trigonal MoSSe (P-3m1), 2D sheet, number of layers: 4 by LDA (VWN) → theoretical smallest direct gap 1.603 eV
(11-20) rhombohedral ordered InP$_{0.5}$As$_{0.5}$ surface (R3m), 10.6-Å-thick slab by HSE06 → theoretical smallest direct gap 1.567 eV
MgO (Fm-3m), (001) surface, 8.4 Å film by SCAN → theoretical smallest direct gap 4.174 eV; vs experiment: bulk MgO (Fm-3m): band gap = 7.8 eV
TiSiN2O (Cc), (010) surface, 8.7 Å film by HSE06 → theoretical smallest direct gap 2.971 eV
monoclinic ordered HfSnSe$_{1.5}$S$_{2.5}$ (Cm), 2D sheet, number of layers: 1 by PBE+D3(BJ) (remark: doubtful: the gap is so narrow that the bands may be crossed or inverted) → theoretical smallest direct gap 0.154 eV
orthorhombic ordered WS$_{0.5}$Se$_{1.5}$ (Pmn2$_{1}$) by r2SCAN+rVV10 → theoretical smallest direct gap 1.415 eV
(10-10) rhombohedral CaMgO$_{2}$ surface (R-3m), 5.5-Å-thick slab by PBE → theoretical smallest direct gap 2.472 eV
In5GaP6 (P31m) by HSE06@PBE → theoretical smallest direct gap 1.291 eV